At the vdW-DF3-opt1 level, 1T-TiS₂ (space group P-3m1) (under uniaxial strain of -2% in the [11-20] direction) shows a volume of 18.1 Å³/atom. Experiment gives unstrained TiS2 (P-3m1) a volume of 18.96 Å³/atom (diffraction).
According to r2SCAN, trigonal Sr₂CaTe₃ (space group P-3m1) has a mean electron effective mass of 0.36 m_e.
At the vdW-DF2 level, trigonal ordered HgS₀.₅Se₀.₅ (space group P3m1) shows a calculated band gap of 0.00 eV.
At the HSE06 level, MgZrAuAg (space group F-43m) shows an elastic constant C44 of 59.86 GPa, a Poisson's ratio (Hill average) of 0.337, a longitudinal speed of sound in a polycrystal of 4.213 km/s, a transverse speed of sound in a polycrystal of 2.089 km/s and an elastic Debye temperature of 262.5 K.
According to SCAN, TiVAs (space group P4/nmm) has a formation energy of -0.49 eV/atom.
At the HSE06 level, rhombohedral BaMgC₂O₆ (space group R-3) shows a mean electron effective mass of 0.93 m_e.
At the r2SCAN level, Y2Co4AlGa3 (space group Amm2) shows a calculated band gap of 0.00 eV.
According to PBEsol, orthorhombic Ag₂SiSTe₂ (space group Cmc2₁) has a bulk modulus of 52 GPa.
At the HSE06 level, Rb4PbP2 (space group R-3m) shows a volume of 44.8 Å³/atom.
At the MGGAC level, tetragonal RbBaAgVSe₄ (space group I-4) shows a net magnetic moment of 0.12 μB/atom.
According to r2SCAN, tetragonal Ti₂V₂Ir (space group I4/mmm) has a phonon-limited resistivity at 300 K of 38.7 μΩ cm.
According to MACE-MPA-0 (machine-learned potential), hexagonal YNiGa (space group P-6m2) has a shear modulus (Hill average) of 30.10 GPa, a Young's modulus (Hill average) of 81.22 GPa, an elastic constant C11 of 133.2 GPa, an elastic constant C12 of 91.21 GPa, an elastic constant C13 of 60.78 GPa and an elastic constant C33 of 123.3 GPa.
According to LDA, hexagonal H (space group P6₃/mmc) (at 4 gigapascals) (remark: without LO-TO splitting) has a highest zone-center phonon frequency of 4181 cm-1.
At the LDA (VWN) level, cubic Zn₄S₃O (space group P-43m) (remark: doubtful: it includes the strain energy of another functional's geometry) shows an energy of mixing from ZnS and ZnO in the F-43m structure of 74.68 meV/atom.
According to r2SCAN, orthorhombic YRhIn₂ (space group Cmcm) has a volume of 21.6 Å³/atom.
According to PBEsol, orthorhombic CaCdHf₂O₆ (space group Imm2) has a volume of 12.6 Å³/atom.
At the r2SCAN level, trigonal InGa₂N₃ (space group P3m1) shows a volume of 12.7 Å³/atom.
At the HSE06 level, monoclinic Mn₂Fe₂PdPt (space group P2/m) (remark: not the ground state) shows a calculated band gap of 0.00 eV.
At the PBEsol level, tetragonal Mg₆In₂N (space group P4/mmm) shows a lowest optical phonon at the zone centre (negative if imaginary) of 81.36 cm⁻¹, a resistivity from phonons at 300 K (in the basal plane) of 11.94 μΩ cm, a resistivity from phonons at 300 K (along c) of 16.62 μΩ cm, an electron-phonon coupling constant λ of 0.341 and an electrons' mean free path at 300 K of 11.82 nm.
At the SCAN+rVV10 level, rhombohedral TiF (space group R-3m) shows a volume of 12.9 Å³/atom.
According to HSE06, TlGeSbCl6 (space group P312) has a calculated band gap of 3.42 eV.
At the HSE06 level, rhombohedral ordered Cd₀.₂Zn₀.₈Se₀.₄Te₀.₆ (space group R3m) (under uniaxial strain of -1% in the [1-100] direction) shows a calculated smallest direct gap of 1.061 eV, an energy relative to the unstrained cell of 0.529 meV/atom and a uniaxial stress, positive in tension of -0.607 GPa.
According to MACE-MPA-0 (machine-learned potential), PdAg7 (space group Fm-3m) has a longitudinal speed of sound in a polycrystal of 3.623 km/s, a transverse speed of sound in a polycrystal of 1.746 km/s and an elastic Debye temperature of 224.7 K.
According to B3PW91, Mg6TeS5 (space group Cm) (remark: doubtful: it includes the strain energy of another functional's geometry) has an energy of mixing from MgTe and MgS in the R-3m structure of 7.744 meV/atom.
At the r2SCAN level, NiCu2Al3 (space group P-3m1) shows a lattice constant a of 4.130 Å, a lattice constant c of 5.056 Å, a density of 5.932 g/cm³ and a mean distance to the nearest neighbour of 2.503 Å.
According to B3PW91, cubic HfIrBi (space group F-43m) (at the lattice parameters of HfCoBi) has a calculated smallest direct gap of 1.644 eV.
At the r2SCAN level, Hf3Si (space group Pm-3m) (on the lattice of Ti3Si) shows a density of states within about 0.2 eV of the Fermi level of 0.746 states/eV per atom, a mean Fermi velocity of 4.671 10⁵ m/s, a Drude plasma energy (mean over directions) of 5.917 eV and a resistivity times mean free path, ρλ (mean over directions) of 8.017 10⁻¹⁶ Ω m².
According to HSE06, Sc2GaSi2 (space group P4/mbm) has a bulk modulus of 102 GPa.
According to rVV10, hexagonal TiZrSnC (space group P6₃mc) has a formation energy of -0.71 eV/atom.
At the WC level, monoclinic Zr₄CO₃ (space group P2/m) shows a formation energy of -2.30 eV/atom.
According to LDA, CaFeOS (space group P21) (-1.2% biaxial strain in the (100) plane) has a largest spin moment on one atom of 3.355 μB.
At the HSE06 level, tetragonal LiSr₂BiO (space group P4/mmm) shows a calculated smallest direct gap of 0.447 eV.